Relaxed structures from a DFT study of interstitial Mn in Si2CN4 (Aea2)

They can include metastable forms and reference structures, such as a clean host or a free molecule. Learned potentials proposed many of the starting structures, and made any amorphous part.

A periodic cell (C12MnN48Si24, charge +1, atomic moments summing to 3.9 μB), relaxed in r2SCAN with forces of up to 0.26 eV/Å left:
85
Lattice="10.9346 0 0 5.4673 -6.963 -7.2743 5.4673 6.963 -7.2743" pbc="T T T"
C 16.426 0.026 -14.262
C 10.896 0.078 -14.312
C 13.634 -0.017 -11.895
N 13.531 1.183 -11.914
N 13.732 -1.218 -11.825
N 19.377 -1.181 -11.812
C 19.185 0.01 -11.823
N 18.996 1.202 -11.771
Si 13.172 -4.262 -9.678
Si 7.64 -4.098 -9.679
Si 10.443 -2.91 -9.675
Si 15.832 -2.753 -9.676
Si 11.487 2.686 -9.695
Si 16.933 2.887 -9.678
Si 14.147 4.12 -9.687
Si 8.778 4.199 -9.704
N 10.899 -1.298 -9.415
N 16.114 -1.102 -9.42
C 10.943 -0.096 -9.446
C 16.375 0.076 -9.417
N 10.975 1.114 -9.416
N 16.632 1.257 -9.354
N 10.324 3.789 -8.962
N 15.695 3.86 -8.953
N 11.617 -3.94 -8.921
N 17.087 -3.682 -8.93
N 8.912 -3.207 -8.931
N 14.333 -3.199 -8.936
N 13.007 3.026 -8.936
N 7.519 3.329 -8.945
Si 5.997 -4.077 -7.266
Si 8.749 -2.768 -7.268
Si 14.183 -2.815 -7.268
Si 7.68 2.895 -7.285
Si 15.854 4.218 -7.275
N 10.888 5.8 -7.283
Si 11.474 -4.144 -7.213
Si 13.154 2.785 -7.232
Si 10.428 4.13 -7.248
N 8.387 -1.127 -7.068
C 8.228 0.069 -7.098
N 8.065 1.265 -7.08
N 5.61 -5.694 -6.994
N 13.742 -1.209 -7.004
C 13.623 -0.012 -6.96
N 16.183 5.849 -7.016
N 11.049 -5.761 -6.772
N 13.497 1.183 -6.838
N 13.006 -3.819 -6.497
N 7.515 -3.722 -6.516
N 10.265 -3.13 -6.512
N 15.722 -3.096 -6.506
N 11.636 3.199 -6.492
N 6.174 3.274 -6.537
N 8.91 3.84 -6.514
N 14.357 3.801 -6.513
Si 7.684 -4.154 -4.86
N 5.615 1.156 -4.86
Si 6.019 2.832 -4.891
Si 13.139 -4.15 -4.814
Si 4.956 -2.832 -4.828
Si 10.396 -2.785 -4.823
Si 11.454 2.84 -4.812
Si 8.713 4.142 -4.817
Si 14.217 4.145 -4.828
C 5.508 -0.017 -4.68
C 10.887 0.034 -4.564
N 11.05 1.228 -4.564
N 10.725 -1.16 -4.506
N 5.425 -1.212 -4.368
N 6.157 -3.837 -4.087
N 11.627 -3.75 -4.083
N 8.885 -3.192 -4.088
N 3.427 -3.145 -4.095
N 7.518 3.115 -4.09
N 12.977 3.203 -4.081
N 4.785 3.706 -4.077
N 10.246 3.843 -4.084
N 7.966 -1.313 -2.155
N 3.315 -1.065 -2.18
Mn 5.93 -1.15 -2.215
C 7.722 -0.047 -2.209
C 2.834 0.061 -2.188
N 8.236 1.104 -2.218
N 2.438 1.191 -2.144

A periodic cell (C12MnN48Si24, atomic moments summing to 3.1 μB), relaxed in r2SCAN with forces of up to 0.30 eV/Å left:
85
Lattice="10.9346 0 0 5.4673 -6.963 -7.2743 5.4673 6.963 -7.2743" pbc="T T T"
C 10.975 -0.033 -14.327
N 19.304 -1.106 -11.887
C 19.147 0.088 -11.928
N 19.01 1.284 -11.907
N 13.765 -1.161 -11.781
C 13.607 0.034 -11.845
N 13.433 1.228 -11.835
Si 7.705 -4.092 -9.722
Si 13.096 -4.119 -9.714
Si 15.867 -2.823 -9.702
Si 10.366 -2.676 -9.715
Si 16.944 2.827 -9.711
Si 11.406 2.94 -9.699
Si 14.202 4.161 -9.699
Si 8.672 4.299 -9.709
C 16.436 -0.013 -9.473
C 10.92 0.113 -9.464
N 16.639 1.176 -9.485
N 16.242 -1.204 -9.398
N 10.859 -1.095 -9.419
N 10.994 1.313 -9.447
N 17.089 -3.822 -8.976
N 11.548 -3.74 -8.988
N 14.334 -3.191 -8.967
N 8.841 -3 -8.959
N 7.504 3.242 -8.957
N 12.935 3.26 -8.956
N 10.213 3.944 -8.964
N 15.691 3.737 -8.945
Si 5.995 -4.168 -7.295
Si 11.429 -4.084 -7.269
Si 14.193 -2.784 -7.301
Si 8.697 -2.747 -7.261
Si 7.66 2.859 -7.286
Si 13.087 2.871 -7.283
Si 15.864 4.121 -7.277
Si 10.365 4.268 -7.262
N 11.035 -5.711 -7.163
N 13.88 -1.142 -7.069
C 13.663 0.045 -7.088
N 13.455 1.233 -7.055
N 5.641 -5.796 -7.015
C 8.197 0.047 -7.003
N 8.106 1.246 -7.05
N 5.376 5.732 -7.024
N 8.289 -1.152 -6.886
N 10.762 5.851 -6.837
N 15.695 -3.199 -6.557
N 7.5 -3.771 -6.539
N 12.944 -3.702 -6.544
N 10.222 -3.111 -6.525
N 6.115 3.108 -6.509
N 11.572 3.227 -6.545
N 14.332 3.819 -6.537
N 8.838 3.858 -6.524
Si 7.64 -4.105 -4.851
Si 13.126 -4.063 -4.865
Si 4.907 -2.777 -4.898
Si 11.453 2.871 -4.867
Si 14.175 4.227 -4.871
Si 10.383 -2.762 -4.845
N 5.316 -1.113 -4.796
Si 5.961 2.848 -4.815
Si 8.71 4.199 -4.848
N 10.74 -1.139 -4.589
C 10.943 0.048 -4.604
C 5.425 0.061 -4.591
N 11.137 1.238 -4.567
N 5.525 1.248 -4.28
N 6.132 -3.684 -4.105
N 11.605 -3.743 -4.11
N 3.403 -3.083 -4.119
N 8.868 -3.149 -4.102
N 7.496 3.196 -4.112
N 12.959 3.27 -4.115
N 10.218 3.806 -4.101
N 4.764 3.883 -4.114
N 2.647 -1.078 -2.291
N 8.463 -1.144 -2.159
C 8.169 0.021 -2.18
C 3.182 0.067 -2.195
N 2.918 1.337 -2.21
N 7.834 1.185 -2.144
Mn 4.911 1.073 -1.867
C 5.299 0.016 -0.124

A periodic cell (C12MnN48Si24, atomic moments summing to 3 μB), relaxed in r2SCAN with forces of up to 0.34 eV/Å left:
85
Lattice="10.9346 0 0 5.4673 -6.963 -7.2743 5.4673 6.963 -7.2743" pbc="T T T"
C 10.914 -0.02 -14.286
C 16.642 0.044 -14.273
C 18.825 -0.042 -12.202
N 19.181 -1.267 -11.98
N 13.837 -1.18 -11.9
C 13.698 0.019 -11.895
N 18.995 1.123 -11.752
N 13.561 1.215 -11.825
Si 7.651 -4.216 -9.698
Si 13.132 -4.137 -9.712
Si 10.38 -2.86 -9.714
Si 15.873 -2.827 -9.688
Si 11.465 2.766 -9.723
Si 16.899 2.794 -9.714
Si 8.71 4.079 -9.73
Si 14.18 4.157 -9.692
N 10.663 -1.215 -9.487
C 10.902 -0.036 -9.489
N 16.28 -1.212 -9.422
C 16.373 -0.01 -9.444
N 11.146 1.143 -9.425
N 16.454 1.193 -9.399
N 11.636 -3.759 -8.959
N 17.078 -3.818 -8.951
N 8.879 -3.258 -8.955
N 14.353 -3.188 -8.954
N 7.486 3.129 -8.965
N 12.976 3.146 -8.963
N 10.225 3.703 -8.976
N 15.708 3.806 -8.962
Si 5.994 -4.165 -7.271
Si 11.423 -4.17 -7.286
Si 14.178 -2.864 -7.269
Si 8.724 -2.845 -7.289
Si 7.66 2.786 -7.29
Si 13.122 2.772 -7.295
Si 15.873 4.126 -7.281
Si 10.351 4.162 -7.33
N 10.819 -5.734 -7.195
N 8.298 -1.223 -7.075
C 8.175 -0.025 -7.067
N 10.754 5.789 -7.142
N 5.619 -5.792 -6.999
N 13.795 -1.231 -7.005
C 13.585 -0.047 -7.019
N 13.36 1.141 -6.969
N 8.049 1.173 -6.997
N 5.262 5.75 -6.962
N 12.966 -3.859 -6.547
N 7.51 -3.805 -6.522
N 15.704 -3.2 -6.534
N 10.247 -3.132 -6.529
N 6.145 3.144 -6.538
N 11.657 3.318 -6.516
N 14.348 3.736 -6.542
N 8.874 3.766 -6.538
Mn 12.514 5.706 -6.297
Si 13.112 -4.248 -4.862
Si 4.902 -2.854 -4.855
Si 10.403 -2.808 -4.85
Si 6.009 2.783 -4.86
Si 11.445 2.821 -4.864
Si 8.73 4.153 -4.864
Si 7.673 -4.137 -4.843
N 10.973 1.208 -4.754
Si 14.19 4.081 -4.838
C 10.897 0.007 -4.667
N 5.258 -1.223 -4.573
C 5.468 -0.038 -4.613
N 5.678 1.151 -4.596
N 10.808 -1.189 -4.535
N 6.141 -3.808 -4.116
N 11.593 -3.819 -4.115
N 3.384 -3.228 -4.129
N 8.866 -3.119 -4.104
N 12.972 3.093 -4.107
N 7.518 3.181 -4.115
N 4.77 3.725 -4.115
N 10.252 3.806 -4.102
N 2.896 -1.26 -2.151
C 2.699 -0.072 -2.186
C 8.172 -0.008 -2.157
N 2.482 1.112 -2.168
N 8.056 1.186 -2.222
N 8.277 -1.21 -2.009

A periodic cell (C12MnN48Si24, atomic moments summing to 1.2 μB), relaxed in r2SCAN with forces of up to 0.26 eV/Å left:
85
Lattice="10.9346 0 0 5.4673 -6.963 -7.2743 5.4673 6.963 -7.2743" pbc="T T T"
C 10.955 -0.024 -14.305
N 19.189 -1.153 -11.925
C 19.099 0.048 -11.927
N 19.012 1.249 -11.87
N 13.801 -1.153 -11.761
C 13.631 0.041 -11.838
N 13.448 1.234 -11.842
Si 7.758 -4.106 -9.696
Si 13.08 -4.136 -9.719
Si 15.89 -2.864 -9.691
Si 10.364 -2.632 -9.722
Si 16.946 2.808 -9.704
Si 11.417 2.965 -9.724
Si 14.212 4.173 -9.698
Si 8.682 4.314 -9.716
C 10.932 0.144 -9.466
N 11.036 1.338 -9.467
N 16.218 -1.229 -9.367
N 10.844 -1.06 -9.398
C 16.438 -0.04 -9.434
N 16.66 1.149 -9.444
N 17.121 -3.866 -8.964
N 11.554 -3.683 -9.002
N 8.846 -2.963 -8.958
N 12.938 3.288 -8.957
N 10.205 3.91 -8.97
N 14.373 -3.307 -8.947
N 7.49 3.284 -8.943
N 15.697 3.737 -8.942
N 10.866 -5.69 -7.481
Si 5.991 -4.156 -7.263
Si 11.406 -4.081 -7.307
Si 14.183 -2.833 -7.291
Si 8.696 -2.727 -7.255
Si 7.68 2.881 -7.274
Si 13.091 2.85 -7.293
Si 15.865 4.114 -7.266
Si 10.382 4.258 -7.288
N 13.772 -1.195 -7.149
C 13.607 0.002 -7.14
N 13.426 1.196 -7.1
N 8.143 1.266 -7.077
N 5.619 -5.786 -6.977
C 8.226 0.068 -6.998
N 5.347 5.739 -7.023
N 10.752 5.883 -6.995
N 8.322 -1.129 -6.857
N 7.508 -3.759 -6.534
N 12.933 -3.791 -6.548
N 15.701 -3.153 -6.532
N 10.22 -3.124 -6.522
N 6.128 3.11 -6.506
N 11.59 3.245 -6.533
N 14.338 3.779 -6.533
N 8.865 3.882 -6.515
Si 13.131 -4.097 -4.853
Si 4.904 -2.673 -4.857
Si 11.466 2.852 -4.859
Si 14.17 4.2 -4.873
Si 7.638 -4.092 -4.847
Si 10.398 -2.786 -4.84
Si 5.947 2.842 -4.805
Si 8.722 4.198 -4.832
N 10.805 -1.175 -4.557
N 5.235 -1.035 -4.641
C 10.961 0.021 -4.607
N 11.11 1.217 -4.601
N 11.597 -3.795 -4.113
N 6.133 -3.659 -4.122
N 3.379 -3.08 -4.123
N 8.874 -3.134 -4.099
N 5.44 1.328 -4.136
N 7.504 3.18 -4.114
N 12.985 3.207 -4.1
N 10.241 3.8 -4.098
N 4.774 3.939 -4.123
C 5.3 0.054 -4.039
N 2.792 -1.016 -2.252
N 8.481 -1.103 -2.165
C 8.012 -0.002 -2.193
C 3.358 0.107 -2.242
Mn 5.147 1.121 -2.175
N 7.491 1.116 -2.168
N 3.176 1.385 -2.193
C 5.304 0.008 -0.338

A periodic cell (C12MnN48Si24, atomic moments summing to 4.4 μB), relaxed in r2SCAN with forces of up to 0.22 eV/Å left:
85
Lattice="10.9346 0 0 5.4673 -6.963 -7.2743 5.4673 6.963 -7.2743" pbc="T T T"
C 10.971 -0.032 -14.328
N 19.286 -1.107 -11.9
C 19.149 0.091 -11.926
N 19.027 1.29 -11.893
N 13.778 -1.149 -11.788
C 13.601 0.043 -11.843
N 13.408 1.234 -11.824
Si 7.71 -4.124 -9.719
Si 13.093 -4.12 -9.706
Si 15.873 -2.828 -9.701
Si 10.361 -2.684 -9.704
Si 16.94 2.824 -9.712
Si 11.394 2.946 -9.697
Si 14.199 4.159 -9.702
Si 8.65 4.321 -9.705
C 16.432 -0.016 -9.47
C 10.916 0.113 -9.465
N 16.632 1.174 -9.485
N 16.237 -1.206 -9.394
N 10.861 -1.097 -9.424
N 10.982 1.316 -9.446
N 11.531 -3.781 -8.978
N 17.089 -3.827 -8.973
N 14.336 -3.197 -8.969
N 8.835 -3.003 -8.96
N 7.502 3.231 -8.959
N 12.929 3.264 -8.957
N 10.207 3.964 -8.963
N 15.686 3.736 -8.947
Si 5.995 -4.17 -7.293
Si 14.186 -2.789 -7.304
Si 8.69 -2.737 -7.266
Si 7.665 2.869 -7.287
Si 13.089 2.867 -7.286
Si 15.857 4.127 -7.282
Si 10.37 4.255 -7.264
C 10.878 -6.908 -7.235
Si 11.422 -4.078 -7.248
N 13.872 -1.146 -7.081
C 13.662 0.042 -7.099
N 13.461 1.231 -7.067
N 5.646 -5.797 -7.012
N 11.024 -5.689 -6.963
C 8.191 0.059 -6.998
N 8.107 1.26 -7.026
N 5.356 5.735 -7.022
N 8.274 -1.141 -6.896
N 10.786 5.843 -6.847
N 15.686 -3.205 -6.562
N 7.499 -3.765 -6.538
N 12.945 -3.705 -6.538
N 10.217 -3.088 -6.528
N 6.12 3.128 -6.518
N 11.575 3.222 -6.541
N 14.329 3.816 -6.534
N 8.843 3.875 -6.525
Si 7.63 -4.097 -4.852
Si 13.129 -4.059 -4.858
Si 4.903 -2.775 -4.908
N 5.32 -1.104 -4.874
Si 11.453 2.867 -4.859
Si 14.17 4.225 -4.867
Si 10.381 -2.76 -4.843
Si 5.966 2.871 -4.83
Si 8.71 4.205 -4.844
C 5.433 0.065 -4.657
N 10.738 -1.141 -4.573
C 10.938 0.047 -4.595
N 11.124 1.237 -4.564
N 5.536 1.254 -4.338
N 6.125 -3.672 -4.101
N 11.603 -3.744 -4.11
N 3.4 -3.06 -4.12
N 8.864 -3.148 -4.105
N 7.493 3.206 -4.103
N 12.962 3.258 -4.114
N 10.22 3.813 -4.103
N 4.762 3.883 -4.109
N 2.578 -1.072 -2.258
N 8.481 -1.141 -2.156
C 3.21 0.04 -2.222
C 8.175 0.019 -2.181
N 2.952 1.327 -2.215
Mn 5.014 0.916 -2.082
N 7.807 1.177 -2.148

A periodic cell (C12MnN48Si24, charge -1, atomic moments summing to 3.7 μB), relaxed in r2SCAN with forces of up to 0.16 eV/Å left:
85
Lattice="10.9346 0 0 5.4673 -6.963 -7.2743 5.4673 6.963 -7.2743" pbc="T T T"
C 16.434 0.026 -14.277
C 10.906 0.068 -14.344
N 19.213 -1.111 -11.856
C 13.619 -0.012 -11.917
C 19.147 0.097 -11.9
N 13.45 1.182 -11.921
N 19.072 1.3 -11.885
N 13.78 -1.207 -11.846
Si 7.696 -4.166 -9.688
Si 13.114 -4.164 -9.73
Si 10.407 -2.77 -9.704
Si 15.863 -2.803 -9.724
Si 11.44 2.859 -9.71
Si 16.963 2.854 -9.711
Si 14.194 4.126 -9.707
Si 8.718 4.294 -9.687
N 16.179 -1.159 -9.485
C 16.374 0.03 -9.515
N 16.556 1.222 -9.495
N 10.815 -1.162 -9.365
C 10.918 0.038 -9.435
N 11.023 1.239 -9.434
N 11.614 -3.771 -8.961
N 17.102 -3.729 -8.974
N 14.353 -3.206 -8.987
N 8.887 -3.122 -8.964
N 12.99 3.132 -8.95
N 7.548 3.179 -8.982
N 15.72 3.807 -8.965
N 10.26 3.86 -8.959
Si 5.991 -4.084 -7.297
Si 11.479 -4.114 -7.278
Si 8.733 -2.781 -7.287
Si 14.212 -2.783 -7.325
Si 7.653 2.851 -7.299
Si 13.14 2.852 -7.258
Si 10.388 4.192 -7.283
Si 15.874 4.206 -7.294
N 13.799 -1.124 -7.242
N 5.587 -5.7 -7.026
N 11.171 -5.749 -6.991
N 8.415 -1.149 -7.025
C 8.181 0.033 -7.031
C 13.676 0.052 -7.048
N 7.963 1.217 -6.989
N 16.193 5.84 -7.04
N 10.788 5.798 -6.934
N 13.547 1.242 -6.788
N 7.505 -3.738 -6.536
N 12.987 -3.694 -6.532
N 10.244 -3.169 -6.531
N 15.71 -3.108 -6.55
N 6.15 3.246 -6.541
N 11.612 3.204 -6.542
N 8.888 3.783 -6.53
N 14.346 3.865 -6.542
Si 7.64 -4.133 -4.866
Si 10.392 -2.809 -4.856
Si 4.994 -2.659 -4.866
Si 5.933 2.804 -4.874
Si 11.472 2.849 -4.867
Si 8.704 4.133 -4.86
Si 14.206 4.246 -4.86
Si 13.19 -4.028 -4.848
N 5.637 -1.104 -4.755
C 4.977 -0.004 -4.651
N 10.685 -1.158 -4.607
C 10.917 0.023 -4.623
N 11.158 1.207 -4.588
N 5.282 1.286 -4.643
Mn 3.275 0.881 -4.269
N 6.14 -3.755 -4.109
N 11.649 -3.725 -4.111
N 8.896 -3.22 -4.102
N 3.442 -3.017 -4.119
N 7.489 3.14 -4.132
N 13.014 3.196 -4.138
N 10.242 3.794 -4.123
N 4.801 3.927 -4.122
C 2.817 -0.03 -2.581
N 8.305 -1.222 -2.171
C 8.15 -0.026 -2.208
N 2.61 1.213 -2.17
N 7.999 1.17 -2.17
N 2.8 -1.135 -1.914

A periodic cell (C12MnN48Si24, charge -1, atomic moments summing to 3.6 μB), relaxed in r2SCAN with forces of up to 0.28 eV/Å left:
85
Lattice="10.9346 0 0 5.4673 -6.963 -7.2743 5.4673 6.963 -7.2743" pbc="T T T"
C 16.392 0.039 -14.332
C 11.076 0.073 -13.852
Mn 11.488 -0.72 -12.097
C 19.151 -0.009 -11.893
C 13.259 0.09 -11.894
N 18.872 1.163 -11.869
N 13.538 -1.2 -11.832
N 19.439 -1.183 -11.846
N 13.935 1.188 -11.847
N 11.666 3.032 -11.367
N 10.864 -1.161 -9.831
Si 7.689 -4.098 -9.713
Si 13.162 -4.138 -9.695
Si 10.431 -2.83 -9.741
Si 15.895 -2.768 -9.693
Si 11.505 2.799 -9.672
Si 16.948 2.878 -9.685
Si 8.777 4.169 -9.716
Si 14.22 4.171 -9.689
C 10.989 0.026 -9.56
N 16.22 -1.131 -9.409
C 16.404 0.061 -9.443
N 16.601 1.25 -9.397
N 11.082 1.186 -9.229
N 17.134 -3.72 -8.958
N 8.924 -3.125 -8.96
N 7.543 3.233 -8.953
N 10.289 3.808 -8.955
N 11.654 -3.713 -8.935
N 14.386 -3.176 -8.944
N 13.024 3.156 -8.943
N 15.745 3.858 -8.935
N 5.6 -5.897 -7.397
Si 6.021 -4.283 -7.311
Si 11.47 -4.105 -7.267
Si 8.719 -2.822 -7.261
Si 14.254 -2.85 -7.258
Si 7.706 2.838 -7.281
Si 13.149 2.801 -7.264
Si 10.416 4.177 -7.269
Si 15.911 4.206 -7.238
N 11.063 -5.728 -7.068
C 8.231 0.012 -7.062
N 8.153 1.216 -7.06
N 8.32 -1.191 -7.014
N 13.93 -1.206 -6.972
C 13.704 -0.021 -7.003
N 13.474 1.164 -6.971
N 10.797 5.803 -7.01
N 5.345 5.744 -6.72
N 7.541 -3.841 -6.528
N 12.991 -3.773 -6.517
N 15.749 -3.279 -6.521
N 10.262 -3.123 -6.52
N 6.17 3.11 -6.545
N 11.634 3.203 -6.522
N 8.898 3.83 -6.522
N 14.373 3.757 -6.535
Si 5.009 -2.931 -4.857
Si 6.05 2.726 -4.871
Si 14.234 4.126 -4.874
Si 7.776 -4.255 -4.84
Si 13.134 -4.142 -4.841
Si 10.399 -2.765 -4.835
Si 11.449 2.884 -4.838
Si 8.694 4.243 -4.837
N 5.434 -1.306 -4.593
N 10.779 -1.13 -4.604
C 5.56 -0.108 -4.633
C 10.919 0.067 -4.6
N 5.691 1.093 -4.615
N 11.058 1.265 -4.545
N 11.641 -3.715 -4.089
N 3.47 -3.23 -4.104
N 8.883 -3.109 -4.099
N 7.556 3.11 -4.108
N 12.984 3.226 -4.113
N 4.801 3.683 -4.121
N 10.248 3.881 -4.105
C 2.803 0.046 -2.252
N 2.967 -1.151 -2.24
N 2.665 1.244 -2.233
N 8.314 -1.188 -2.102
C 8.164 0.007 -2.124
N 7.975 1.197 -2.087

A periodic cell (C12MnN48Si24, charge -1, atomic moments summing to 2.1 μB), relaxed in r2SCAN with forces of up to 0.22 eV/Å left:
85
Lattice="10.9346 0 0 5.4673 -6.963 -7.2743 5.4673 6.963 -7.2743" pbc="T T T"
C 10.892 0.099 -14.355
C 16.426 0.02 -14.306
N 13.804 -1.214 -11.855
C 13.628 -0.02 -11.922
C 19.101 0.061 -11.898
N 13.441 1.172 -11.927
N 19.022 1.261 -11.9
N 19.157 -1.148 -11.834
N 10.285 -3.002 -11.407
Si 7.672 -4.169 -9.686
Si 13.126 -4.159 -9.728
Si 10.406 -2.778 -9.704
Si 15.863 -2.788 -9.724
Si 11.468 2.846 -9.72
Si 16.966 2.859 -9.712
Si 14.206 4.135 -9.72
Si 8.745 4.248 -9.693
N 16.14 -1.138 -9.501
C 16.348 0.048 -9.512
N 11.078 1.214 -9.485
N 16.537 1.238 -9.476
C 10.93 0.02 -9.437
N 10.778 -1.172 -9.322
N 11.62 -3.773 -8.972
N 17.109 -3.681 -8.956
N 8.895 -3.174 -8.953
N 14.356 -3.193 -8.982
N 13.008 3.144 -8.961
N 7.554 3.162 -8.98
N 10.275 3.811 -8.954
N 15.735 3.832 -8.974
Si 5.981 -4.051 -7.284
Si 11.485 -4.119 -7.287
Si 8.74 -2.791 -7.284
Si 14.208 -2.771 -7.313
Si 7.663 2.847 -7.298
Si 13.164 2.857 -7.271
Si 10.409 4.174 -7.289
Si 15.888 4.23 -7.304
N 13.767 -1.135 -7.193
C 13.669 0.054 -7.052
N 16.195 5.868 -7.052
N 5.551 -5.666 -7.036
N 11.142 -5.75 -7.018
N 8.395 -1.161 -7.036
C 8.167 0.022 -7.032
N 7.947 1.207 -6.98
N 10.788 5.792 -6.97
N 13.555 1.249 -6.866
N 7.515 -3.754 -6.542
N 12.994 -3.722 -6.538
N 10.256 -3.166 -6.537
N 15.715 -3.066 -6.537
N 11.643 3.215 -6.541
N 6.167 3.275 -6.547
N 8.91 3.769 -6.533
N 14.367 3.871 -6.547
Si 7.648 -4.138 -4.87
Si 13.184 -4.058 -4.855
Si 10.404 -2.814 -4.861
Si 5.944 2.835 -4.884
Si 11.487 2.829 -4.876
Si 8.726 4.124 -4.866
Si 14.214 4.241 -4.866
Si 4.979 -2.653 -4.84
N 5.521 -1.087 -4.655
N 5.264 1.316 -4.675
N 10.7 -1.171 -4.6
C 10.922 0.012 -4.644
N 11.123 1.201 -4.645
C 4.934 0.044 -4.492
N 6.157 -3.742 -4.114
N 11.651 -3.739 -4.115
N 8.905 -3.224 -4.111
N 3.446 -3.086 -4.111
N 7.503 3.132 -4.136
N 13.049 3.149 -4.143
N 10.264 3.788 -4.121
Mn 3.442 1.142 -3.963
C 2.864 -0.048 -2.577
N 2.357 1.139 -2.277
N 8.309 -1.215 -2.193
C 8.162 -0.019 -2.22
N 8.014 1.177 -2.175
N 2.848 -1.174 -1.966

A periodic cell (C12MnN48Si24, charge -3, atomic moments summing to 2 μB), relaxed in r2SCAN with forces of up to 0.18 eV/Å left:
85
Lattice="10.9346 0 0 5.4673 -6.963 -7.2743 5.4673 6.963 -7.2743" pbc="T T T"
C 10.979 -0.009 -14.34
C 16.39 0.03 -14.277
N 13.7 -1.24 -11.866
N 19.551 -1.064 -11.916
C 13.624 -0.038 -11.908
C 19.211 0.094 -11.92
N 13.535 1.164 -11.894
N 18.893 1.256 -11.874
Si 7.677 -4.225 -9.774
Si 13.165 -4.176 -9.678
Si 10.395 -2.877 -9.691
Si 15.883 -2.819 -9.712
Si 11.466 2.778 -9.659
Si 16.951 2.853 -9.719
Si 14.176 4.089 -9.674
Si 8.734 4.255 -9.687
N 16.3 -1.184 -9.503
C 16.427 0.013 -9.515
N 16.577 1.212 -9.492
N 10.755 -1.239 -9.442
C 10.898 -0.043 -9.449
N 11.014 1.158 -9.416
N 17.108 -3.776 -8.955
N 8.892 -3.244 -8.951
N 7.531 3.183 -8.959
N 11.638 -3.811 -8.938
N 14.377 -3.198 -8.947
N 13.005 3.058 -8.919
N 10.263 3.786 -8.947
N 15.713 3.776 -8.942
Si 6 -4.139 -7.293
Si 8.724 -2.839 -7.294
Si 14.202 -2.672 -7.284
N 13.941 -1.039 -7.273
Si 7.677 2.818 -7.292
Si 15.872 4.141 -7.273
Si 10.411 4.16 -7.275
Si 11.466 -4.101 -7.24
Si 13.158 2.705 -7.191
N 8.262 -1.214 -7.133
C 8.164 -0.014 -7.091
N 5.626 -5.773 -7.018
N 11.106 -5.739 -6.961
N 8.036 1.185 -7.023
N 5.388 5.755 -7.036
N 10.756 5.799 -6.964
N 13.56 1.211 -6.601
N 7.513 -3.797 -6.513
N 12.983 -3.704 -6.527
N 15.719 -3.186 -6.527
N 10.231 -3.137 -6.516
N 6.157 3.16 -6.523
N 11.62 3.21 -6.531
N 8.887 3.775 -6.522
N 14.348 3.849 -6.541
C 13.62 -0.118 -6.401
Si 13.125 -4.049 -4.853
Si 4.962 -2.849 -4.851
Si 14.215 4.215 -4.866
Si 7.678 -4.163 -4.838
Si 10.381 -2.654 -4.826
Si 5.993 2.781 -4.85
Si 11.448 2.806 -4.847
Si 8.718 4.114 -4.843
N 5.49 -1.255 -4.592
N 10.469 -1.036 -4.573
C 5.528 -0.05 -4.623
C 11.339 -0.06 -4.579
Mn 13.134 0.43 -4.635
N 5.623 1.152 -4.599
N 11.073 1.251 -4.487
N 6.15 -3.856 -4.08
N 11.621 -3.688 -4.1
N 3.449 -3.153 -4.098
N 8.881 -3.212 -4.077
N 7.511 3.123 -4.092
N 12.933 3.399 -4.106
N 4.782 3.753 -4.101
N 10.233 3.838 -4.115
C 2.66 -0.139 -2.863
N 2.607 1.158 -2.536
C 8.163 -0.058 -2.155
N 8.25 -1.262 -2.082
N 8.042 1.144 -2.14
N 2.952 -1.126 -2.048

A periodic cell (C12MnN48Si24, charge +1, atomic moments summing to 3.9 μB), relaxed in r2SCAN with forces of up to 0.22 eV/Å left:
85
Lattice="10.9346 0 0 5.4673 -6.963 -7.2743 5.4673 6.963 -7.2743" pbc="T T T"
C 10.977 -0.046 -14.306
N 19.245 -1.133 -11.908
C 19.133 0.066 -11.926
N 19.034 1.267 -11.882
N 13.8 -1.143 -11.764
C 13.626 0.051 -11.812
N 13.434 1.242 -11.783
Si 7.701 -4.09 -9.728
Si 13.109 -4.103 -9.715
Si 15.893 -2.843 -9.7
Si 10.369 -2.645 -9.719
Si 16.937 2.789 -9.707
Si 11.421 2.971 -9.697
Si 8.672 4.195 -9.713
Si 14.229 4.184 -9.698
C 10.882 0.159 -9.457
N 16.616 1.15 -9.469
N 16.281 -1.237 -9.364
N 10.761 -1.044 -9.429
C 16.445 -0.043 -9.45
N 11.002 1.355 -9.421
N 17.104 -3.861 -8.969
N 11.577 -3.673 -8.98
N 14.368 -3.233 -8.964
N 8.872 -3.077 -8.953
N 12.942 3.313 -8.956
N 10.211 3.977 -8.967
N 7.51 3.187 -8.943
N 15.711 3.739 -8.945
Si 6.003 -4.183 -7.278
Si 11.429 -4.041 -7.263
Si 8.697 -2.757 -7.259
Si 14.199 -2.795 -7.305
Si 7.679 2.841 -7.257
Si 13.096 2.872 -7.295
Si 15.877 4.108 -7.273
Si 10.379 4.291 -7.258
N 10.936 -5.655 -7.21
N 13.853 -1.157 -7.102
C 13.646 0.034 -7.125
N 13.439 1.223 -7.101
N 5.639 -5.808 -7.004
N 8.242 -1.163 -6.961
C 8.197 0.042 -7.004
N 8.147 1.246 -6.974
N 5.39 5.717 -7.006
N 10.741 5.895 -6.874
N 15.701 -3.2 -6.554
N 7.514 -3.791 -6.532
N 12.956 -3.727 -6.539
N 10.23 -3.068 -6.52
N 6.126 3.095 -6.505
N 11.588 3.254 -6.545
N 14.348 3.795 -6.535
N 8.849 3.882 -6.53
Si 13.122 -4.095 -4.862
Si 4.909 -2.777 -4.902
Si 11.456 2.87 -4.874
Si 14.178 4.215 -4.878
Si 7.653 -4.097 -4.838
Si 10.401 -2.757 -4.833
N 5.251 -1.088 -4.81
Si 5.973 2.867 -4.814
Si 8.726 4.217 -4.848
C 10.968 0.042 -4.603
C 5.388 0.077 -4.594
N 11.133 1.235 -4.596
N 10.818 -1.153 -4.536
N 5.5 1.264 -4.252
N 11.605 -3.771 -4.105
N 6.143 -3.653 -4.101
N 3.399 -3.091 -4.123
N 8.877 -3.119 -4.102
N 7.511 3.206 -4.111
N 12.977 3.234 -4.118
N 10.233 3.808 -4.101
N 4.773 3.898 -4.114
C 2.727 0.054 -2.254
N 2.661 -1.141 -2.229
N 8.547 -1.097 -2.151
C 8.149 0.033 -2.18
N 7.666 1.16 -2.156
N 2.907 1.275 -2.226
Mn 5.221 1.147 -1.999
C 5.33 0.052 -0.168
